Simulation summary

Co3O4 (Fd-3m) (at 1.5 GPa) was studied in optB88-vdW, where its largest spin moment on one atom equals 2.231 μB. In experiments on Co3O4 (normal spinel, Fd-3m) at ambient pressure, the ordered moment is 3.02 μB (for Co).

Within revPBE, orthorhombic Pb2HfBa3O9 (Amm2) (remark: doubtful: it includes the strain energy of another functional's geometry) is found to have a formation energy of -2.03 eV/atom.